F5Fr2OTa (Cmc2_1, orthorhombic) by r2SCAN+rVV10 -> volume per atom 20.6 Å³ per atom
Ba2NiSi3 (P-62m) by PBE -> volume per atom 26.9 Å³ per atom
cubic sodium bismuthide by r2SCAN+rVV10 -> volume per atom 26.8 Å³ per atom
KMnTe2 (I-4m2) by HSE06 -> volume per atom 34.8 Å³ per atom
LaRe2P2 (I4/mmm) by PBE -> volume per atom 18.1 Å³ per atom
AgI (silver(I) iodide) (P4_2/mmc, tetragonal) by r2SCAN -> volume per atom 36.2 Å³ per atom [experiment: AgI (P6mm): volume 34.45 Å³/atom (diffraction)]
F6LiLuTl2 (R-3m, rhombohedral) by HSE06 -> volume per atom 17.6 Å³ per atom
GdRhF6 (R-3) by r2SCAN+rVV10 -> volume per atom 14.1 Å³ per atom
Pa3S4Zr (R-3m, rhombohedral) by r2SCAN -> volume per atom 20.1 Å³ per atom
PdPtBr4 (P-1) by r2SCAN -> volume per atom 28.5 Å³ per atom
I2TeTh (Pnma, orthorhombic) by r2SCAN+D4 -> volume per atom 41.9 Å³ per atom
CN4Th2 (Fmmm, orthorhombic) by r2SCAN+rVV10 -> volume per atom 15.5 Å³ per atom
Cu3Mn3O12Ta2 (Cm, monoclinic) by r2SCAN -> volume per atom 10.4 Å³ per atom
As2HgK4 (R-3m, rhombohedral) by PBE -> volume per atom 39.3 Å³ per atom [experiment: volume 37.93 Å³/atom (diffraction)]
Cu2FeMnS4 (I-42m, tetragonal) by r2SCAN -> volume per atom 18.6 Å³ per atom
ZnCl2 (zinc dichloride) (R-3m, rhombohedral) by r2SCAN+rVV10 -> volume per atom 20.9 Å³ per atom [experiment: ZnCl2 (P21/c): volume 25.10 Å³/atom (diffraction)]